Crystal  Space group  System  Theory  Result  lab value
Ti6CN5  P2/m  Cr substituting for Ti (site 2 of 4), 1 in 12  DFT (PBE)  a-axis length 4.249 Å; lattice constant b 4.246 Å; c-axis length 6.725 Å; mean dopant–neighbour distance over the 6 closest atoms 2.106 Å; relative variation of the volume per atom -0.690 %  -
rhombohedral cesium germanium tribromide  -  -  DFT (PBEsol)  a-axis length 7.754 Å; c-axis length 9.598 Å  a = 7.899, c = 9.998 Å (powder X-ray diffraction)
Nb₂W₂Se₅Te₃  P3m1, no. 156  -  rev-vdW-DF2  a-axis length 3.460 Å; c-axis length 26.62 Å  -
4H-NbSe2  P-6m2  -  PBE+D3(BJ)  a-axis length 3.420 Å; c-axis length 24.45 Å; D_calc 6.730 g/cm3; mean nearest-neighbor separation 2.589 Å; average spacing between neighboring layers 6.112 Å  a = 3.449, c = 25.19 Å (layered hexagonal), density 6.28 g/cm³ (layered hexagonal)
Ag₂O₃ (disilver trioxide)  Fdd2, no. 43  -  DFT (PBE)  a-axis length 10.58 Å; lattice constant b 12.95 Å; c-axis length 3.868 Å; D_calc 6.612 g/cm3; mean nearest-neighbor separation 2.001 Å; shortest interatomic distance 1.978 Å  a = 10.49, b = 12.869, c = 3.664 Å (diffraction, on the paper's own axes), density 7.084 g/cm³
Si₃CGe₂  I-4m2, no. 119  -  DFT (PBEsol)  a-axis length 3.610 Å; c-axis length 15.60 Å; D_calc 3.945 g/cm3; mean nearest-neighbor separation 2.184 Å; shortest interatomic distance 2.049 Å  -
Ge5Si9  Cm  -  DFT (PBE)  a-axis length 6.815 Å; lattice constant b 3.935 Å; c-axis length 22.59 Å  -
TaGaP  P-62m, no. 189  As(P) center (next to 3 Ga and 6 Ta), As doping level: 16.7%  DFT (PBEsol)  a-axis length 6.962 Å; c-axis length 3.366 Å; mean dopant–neighbour distance over the 9 closest atoms 2.669 Å; relative variation of the volume per atom 2.005 %  -
HfZr2N3  P-3m1  Ti substituting for Hf, 1 in 4  DFT (PBE)  a-axis length 3.222 Å; c-axis length 7.899 Å; mean dopant–neighbour distance over the 6 closest atoms 2.238 Å; relative variation of the volume per atom -1.243 %  -
Ti₂NF₂Br  Pmmm, no. 47  -  DFT (PBEsol)  a-axis length 3.105 Å; lattice constant b 3.900 Å; c-axis length 6.973 Å  -
CuGaO2  Pna21  -  DFT (PBEsol)  a-axis length 5.338 Å; lattice constant b 6.444 Å; c-axis length 5.424 Å  a = 5.46, b = 6.61, c = 5.274 Å (293 K, synchrotron powder X-ray diffraction, on the paper's own axes)
ordered Hf₀.₂₅Zr₀.₇₅S₂  Pm, no. 6  -  DFT (PBEsol)  a-axis length 6.494 Å; lattice constant b 3.743 Å; c-axis length 9.670 Å  -
TaAsBr  R3m, no. 160  -  PBE+D3(BJ)  a-axis length 3.444 Å; c-axis length 18.91 Å; D_calc 8.615 g/cm3; mean nearest-neighbor separation 2.603 Å; average spacing between neighboring layers 6.302 Å  -
In₅GaP₆  P-4m2, no. 115  -  DFT (PBEsol)  a-axis length 4.102 Å; c-axis length 17.44 Å  -
Ba₂LaRuO₆  R-3, no. 148  -  DFT (PBEsol)  a-axis length 6.055 Å; c-axis length 14.55 Å  -
WSSe  -  P(S) center in a sheet, 1-in-12 replacement  DFT (PBE)  a-axis length 3.264 Å; thickness between the outermost atoms 3.248 Å; mean dopant–neighbour distance over the 3 closest atoms 2.411 Å; areal strain based on area per atom 0.697 %  -
Hf₂TiVO₈  Pm, no. 6  -  DFT (PBEsol)  a-axis length 6.202 Å; lattice constant b 3.869 Å; c-axis length 9.147 Å  -
Ti2PbC  P63/mmc  -  DFT (PBEsol)  a-axis length 3.187 Å; c-axis length 13.84 Å  a = 3.2, c = 13.81 Å (MAX phase)
ordered Cd₀.₇₅Hg₀.₂₅S  Amm2, no. 38  Ag(Hg) center, 1-in-4 replacement  DFT (r2SCAN)  a-axis length 4.135 Å; lattice constant b 8.317 Å; c-axis length 11.82 Å; mean dopant–neighbour distance over the 4 closest atoms 2.513 Å; relative variation of the volume per atom -0.836 %  -
FePtNi₆  P4/mmm, no. 123  Au(Ni) center (next to 8 Ni and 4 Pt), Au doping level: 4.17%  DFT (PBEsol)  a-axis length 3.591 Å; c-axis length 7.046 Å; mean dopant–neighbour distance over the 12 closest atoms 2.620 Å; relative variation of the volume per atom 2.045 %  -
omega-phase zirconium  -  Ti(Zr) center (11-fold site), Ti doping level: 11.1%  DFT-LDA  a-axis length 4.877 Å; c-axis length 3.058 Å; mean dopant–neighbour distance over the 11 closest atoms 3.041 Å; relative variation of the volume per atom -2.621 %  -
ordered Ge₀.₅Sn₀.₅O₂  Cmmm, no. 65  -  DFT (PBEsol)  a-axis length 6.560 Å; lattice constant b 6.456 Å; c-axis length 3.054 Å; D_calc 6.557 g/cm3; mean nearest-neighbor separation 1.932 Å; mean interatomic distance between tin and its 6 nearest neighbouring atoms 2.045 Å  -
Sc₂In₃AlN₆  Pm, no. 6  Si(In) center (site 2 of 3), 1-in-6 replacement  DFT (r2SCAN)  a-axis length 5.513 Å; lattice constant b 3.176 Å; c-axis length 7.924 Å; mean dopant–neighbour distance over the 6 closest atoms 2.164 Å; relative variation of the volume per atom -0.185 %  -
Sc2AlN3  Immm  -  DFT (PBE)  a-axis length 3.085 Å; lattice constant b 4.466 Å; c-axis length 9.237 Å  -
RbO₃Cl  R3m, no. 160  -  DFT (PBE)  a-axis length 6.064 Å; D_calc 2.863 g/cm3; mean nearest-neighbor separation 1.820 Å; mean interatomic distance between rubidium and its 9 nearest neighbouring atoms 3.132 Å  a = 6.092, c = 8.173 Å (KBrO3 type), density 3.184 g/cm³ (293 K)
Ag₃Cu₅O₄  P2/m, no. 10  Mg(Ag) center (site 2 of 3), 1-in-6 replacement  DFT (PBE)  a-axis length 4.413 Å; lattice constant b 6.029 Å; c-axis length 6.928 Å; mean dopant–neighbour distance over the 2 closest atoms 1.917 Å; relative variation of the volume per atom 0.019 %  -
hcp aluminum  P6₃/mmc, no. 194  -  DFT (PBEsol)  a-axis length 2.840 Å; c-axis length 4.671 Å  -
Nb2CSn MAX phase  P63/mmc  -  DFT (PBEsol)  a-axis length 3.231 Å; c-axis length 13.75 Å  a = 3.24, c = 13.8 Å (MAX phase)
ordered Si₀.₅Ge₀.₁₂₅Sn₀.₃₇₅  Cm, no. 8  -  DFT (PBE)  a-axis length 8.423 Å; lattice constant b 8.351 Å; c-axis length 5.974 Å  -
SnPb₃C₂Ge₂  P3m1, no. 156  -  DFT (PBE)  a-axis length 4.114 Å; c-axis length 13.78 Å; D_calc 7.479 g/cm3; mean nearest-neighbor separation 2.449 Å; shortest interatomic distance 2.311 Å  -
InAlN2  P3m1  Sc substituting for In, 1 in 9  DFT (PBE)  a-axis length 3.327 Å; c-axis length 5.496 Å; mean dopant–neighbour distance over the 4 closest atoms 2.077 Å; relative variation of the volume per atom -0.618 %  -
FeB-type titanium monosilicide  Pnma, no. 62  Ge(Si) center, Ge doping level: 6.25%  DFT (PBE)  a-axis length 6.553 Å; lattice constant b 3.655 Å; c-axis length 5.019 Å; mean dopant–neighbour distance over the 9 closest atoms 2.619 Å; relative variation of the volume per atom 0.530 %  -